Computed values

## orthorhombic SZO (Pnma, no. 62), substitutional Ag on the Zr site (Ag_Zr), site fraction 1/8
optB86b-vdW results
calculated E_gap (HOMO-LUMO): 0.000 eV

## CaIr2B2, (010) slab, about 9 Å thick, with strontium in place of the outermost calcium
PBEsol results
WF: 4.02 eV

## In4Al3P2As5 (Cm, no. 8), substitutional Si on the As site (Si_As) (site 1 of 5), site fraction 1/15
LDA results
remark: doubtful: it includes the strain energy of another functional's geometry
ΔE_sub: 1.80 eV

## SmPdP(11-20) (P63/mmc, no. 194), 6.2 Å slab
MACE-MPA-0 (machine-learned potential) results
surface energy: 1.30 J/m²

## Zr3Co2Cu3(10-10) (P-62m, no. 189), 17.0 Å slab
HSE06 results
WF: 3.64 eV

## Pd3Bi3Sb (R-3, no. 148), substitutional Pb on the Bi site (Pb_Bi), site fraction 1/12
PET-OMat-S (machine-learned potential) results
ΔE_sub: 0.01 eV

## NiAs-type aluminum arsenide, substitutional Cu on the Al site (Cu_Al), with 5.56% copper
PBEsol results
density of states within about 0.4 eV of the Fermi energy: 0.286 states/eV per atom

## K2ICl (P4/mmm)
PBEsol results
ε_∞ (isotropic average): 2.646
long-wavelength refractive index n_∞ averaged over polarisation directions: 1.627
Δn (n_e − n_o): -0.013

## CdInPSe(11-20) (R3m, no. 160), 4.2 Å slab
EV93 results
calculated band gap E_g: 2.08 eV

## La2ZnGa2 (C2/m, no. 12), neutral vacant Ga site (Va_Ga) (9-fold site), 30 atoms per supercell
PBEsol results
density of states within about 0.4 eV of the Fermi energy: 0.751 states/eV per atom

## YIrSi3 (I4mm, no. 107), substitutional Ga on the Si site (Ga_Si) (5-fold site), site fraction 1/15
r2SCAN results
density of states within about 0.4 eV of the Fermi energy: 0.260 states/eV per atom

## Sc2PTe2, freestanding sheet
N12-SX results
remark: doubtful
WF: 5.55 eV

## CaZnSn(110) (F-43m, no. 216), 11.7 Å slab
HSE06 results
remark: doubtful: it includes the strain energy of another functional's geometry
surface energy: 0.76 J/m²

## Au3Ag6In2, (001) slab, thickness ≈ 10 Å, indices referred to the ordered cell
mBEEF results
remark: doubtful
density of states within about 0.2 eV of the Fermi energy: 0.284 states/eV per atom

## Sc2S2Te (Immm), (010) surface, 7.6 Å film
HSE06 results
calculated E_g^dir: 2.194 eV

## tin(II) sulfide (SnS) (P21/m, no. 11), substitutional P on the S site (P_S), site fraction 1/16
rVV10 results
ΔE_sub: 1.90 eV

## Sc2Ag2Al (Cmmm, no. 65)
r2SCAN results
E_form: -0.31 eV atom⁻¹

## rhombohedral bismuth, substitutional Y (Y_Bi), site fraction 1/32
vdW-DF3-opt2 results
remark: doubtful: it includes the strain energy of another functional's geometry
ΔE_sub: -0.97 eV

## NaAg3S2 (Fd-3m, no. 227), neutral vacant S site (Va_S), 24 atoms per supercell
HSE06 results
calculated maximum gap around the Fermi energy: 1.162 eV
calculated E_gap (HOMO-LUMO): 1.162 eV

## Mg2PdGa8 (Cmmm), In substituting for Ga (site 1 of 3), 1 in 24
PBEsol results
unit cell dimension a: 5.972 Å
b lattice parameter: 5.957 Å
cell length c: 11.06 Å
average distance from the impurity site to the 12 nearest atoms: 3.071 Å
per-atom volume change ΔV/V_0: 1.745 %

## Ta4V3C7 (R-3m, no. 166)
PBEsol results
density of states within about 0.4 eV of the Fermi energy: 0.437 states/eV per atom

## NdIrSi3 (I4mm), (100) surface, 4.2 Å film
PBEsol results
surface energy: 1.56 J/m²

## CoCuIn2 (P4/mmm, no. 123), neutral antisite In on the Co sublattice (In_Co), 32-site supercell, all Δμ = 0 relative to the elemental phases
r2SCAN results
formation energy: 1.82 eV

## orthorhombic iron disilicide, substitutional Br on the Fe site (Br_Fe) (site 2 of 2), site fraction 1/16
DD-r²SCANH results
calculated maximum gap around the Fermi energy: 0.300 eV
calculated E_gap (HOMO-LUMO): 0.300 eV
total spin magnetic moment of the cell: 1 Bohr magnetons
largest atomic spin magnetic moment: 0.737 Bohr magnetons
experiment: undoped FeSi2 (beta (orthorhombic), Cmce): band gap 0.81 eV (single crystal, 4 K, optical transmission)

## K3NbSe2Te2 (Fmm2, no. 42), substitutional As on the Te site (As_Te), site fraction 1/8
PBEsol results
calculated maximum gap around the Fermi energy: 1.032 eV
calculated E_gap (HOMO-LUMO): 0.000 eV

## RbBe4As3 (P4/mmm), neutral As vacancy (4-fold site), 32-atom cell, from the pure elements
PBEsol results
formation energy: 3.39 eV

## La3CuAl3Si2 (P-62m)
vdW-DF-cx results
density of states within about 0.4 eV of the Fermi energy: 0.476 states/eV per atom

## MoSCl3 (P-1, no. 2), substitutional As on the S site (As_S), site fraction 1/8
r²SCAN+D3(BJ) results
ΔE_sub: 0.77 eV

## CaLa2ThN4 (I4/mmm, no. 139), substitutional Ce on the Th site (Ce_Th), site fraction 1/4
r²SCAN+rVV10+SOC results
calculated E_gap (HOMO-LUMO): 0.187 eV

## NiRhF6(11-20) (P312, no. 149), 9.5 Å slab
HSE06 results
remark: doubtful: it includes the strain energy of another functional's geometry
surface energy: 1.15 J/m²

## TiVAl2 (I4/mmm, no. 139)
PBEsol results
density of states within about 0.2 eV of the Fermi energy: 0.707 states/eV per atom
average electron speed at the Fermi level: 3.353 10⁵ m/s
VRH shear modulus G: 65.06 GPa
modulus of elasticity (Hill average): 168.4 GPa
elastic stiffness c11: 167.4 GPa
elastic stiffness c12: 136.7 GPa

## TiAu4 (I4/m, no. 87), substitutional Hf on the Au site (Hf_Au), with 25% hafnium
HSE06 results
density of states within about 0.4 eV of the Fermi energy: 0.471 states/eV per atom